Fe5Al8 (space group I-43m)
functional: hybrid DFT (HSE06)
remark: doubtful: it includes the strain energy of another functional's geometry
enthalpy of formation: -0.1 eV/atom

Au$_2$Sn$_2$Sb (space group No. 36)
functional: DFT (PBEsol)
enthalpy of formation: -0.1 eV/atom

Ca$_3$Sn$_5$GeP$_6$ (space group No. 8)
functional: r²SCAN+rVV10
enthalpy of formation: -0.6 eV/atom

V$_8$AlGe$_2$ (space group No. 12)
functional: WC
remark: doubtful: it includes the strain energy of another functional's geometry
enthalpy of formation: -0.2 eV/atom

IrAsSe (space group No. 198)
functional: MACE-MPA-0 (machine-learned potential)
enthalpy of formation: -0.5 eV/atom

RuIrO4 (space group I41md)
functional: SevenNet-0 (machine-learned potential)
enthalpy of formation: -0.9 eV/atom

EuGa (space group C2/m)
functional: hybrid DFT (HSE06)
remark: doubtful: it includes the strain energy of another functional's geometry
enthalpy of formation: -0.4 eV/atom

PdAu$_3$ (space group No. 194)
functional: DFT (r2SCAN)
enthalpy of formation: -0.1 eV/atom
experiment: PdAu3 (alloy, Fm-3m): formation enthalpy -32 kJ/mol (298 K, direct reaction calorimetry)